First-principles data

TiNb2N3 (C2/m), +1.5% equibiaxial strain in (001); DFT (PBEsol); volume: 10.3 Å3/atom
rock-salt AgCl (Fm-3m), +3% biaxial strain in the (110) plane, other dimensions held; DFT (PBEsol); softest optical mode frequency at q = 0 (negative if unstable): 73.26 cm⁻¹; orientationally averaged electronic relative permittivity ε_r,∞: 5.268; direction-averaged n(0): 2.295 [measured: unstrained AgCl (Fm-3m): electronic permittivity 4 (square of refractive index), refractive index 2.002 (at 3000 nm)]
Li2VNbS6 (R-3); SevenNet-l3i5 (machine-learned potential); polycrystalline shear modulus in the Voigt-Reuss-Hill approximation: 30.41 GPa; E_Hill: 77.55 GPa; stiffness matrix element C11: 84.60 GPa; stiffness matrix element C12: 28.78 GPa; stiffness matrix element C13: 48.64 GPa; stiffness matrix element C33: 110.8 GPa
ScAlO3 (C2/m), -2.25% biaxial strain parallel to (001), zero out-of-plane strain; DFT (PBEsol) (remark: doubtful); electron band mass: 1.27 m0
TiVW2N2 (C222_1); PET-OMat-S (machine-learned potential); volume: 11.9 Å3/atom
In2BAlN4 (I-4); PBE+D4; volume: 11.2 Å3/atom
CoAl (P-6m2); DFT (PBEsol); net magnetization: 0.27 μ_B/atom
Na2CdSiO4 (C222_1); MACE-MPA-0 (machine-learned potential); polycrystalline shear modulus in the Voigt-Reuss-Hill approximation: 22.77 GPa; E_Hill: 61.05 GPa; Poisson's ratio from the Hill-averaged bulk and shear moduli: 0.341; polycrystalline longitudinal sound velocity: 5.181 km s⁻¹; shear sound speed (polycrystalline): 2.546 km s⁻¹; elastic Debye temperature θ_D: 346.6 K
α-Na2IrO3, -3% equibiaxial strain in (001); DFT (PBE); a-axis length: 5.373 Å; lattice parameter b: 9.284 Å; c-axis length: 5.734 Å; density: 7.008 g/cm3; mean nearest-neighbour distance: 2.129 Å; shortest Na nearest-neighbour distance: 2.264 Å [measured: Na2IrO3 (monoclinic honeycomb, C2/m): a = 5.427, b = 9.395, c = 5.614 Å (single crystal, x-ray diffraction, on the paper's own axes)]
Y3ScCu4 (Im-3m); DFT-LDA; D(E) averaged from about 0.2 eV below to about 0.2 eV above E_F: 0.633 states/eV per atom
Si2CGe (P3m1); revPBE; volume: 15.9 Å3/atom
cubic Ba2BiTaO6 (Fm-3m), uniaxial strain ε = -0.75% along [001]; HSE06@PBE; calculated electronic band gap: 3.83 eV [measured: Ba2BiTaO6 (R-3): band gap 3.2 eV (film, 40 nm, optical absorption)]
Cu3NbSe3S (R3m); r2SCAN meta-GGA; a-axis length: 7.883 Å; c-axis length: 9.881 Å; density: 5.176 g/cm3; mean nearest-neighbour distance: 2.366 Å; shortest Cu nearest-neighbour distance: 2.321 Å; maximum first-shell Cu–neighbour separation r_max: 2.474 Å
HfV2Si6 (C222); DFT (PBEsol); D(E) averaged from about 0.2 eV below to about 0.2 eV above E_F: 0.310 states/eV per atom
Gd2SiMoO8 (I-4); DFT (PBEsol); a-axis length: 5.065 Å; c-axis length: 11.06 Å; density: 6.631 g/cm3; mean nearest-neighbour distance: 1.827 Å; shortest O nearest-neighbour distance: 1.672 Å; maximum first-shell O–neighbour separation r_max: 1.780 Å
chalcopyrite MgGeP2; DFT (PBE); volume: 22.9 Å3/atom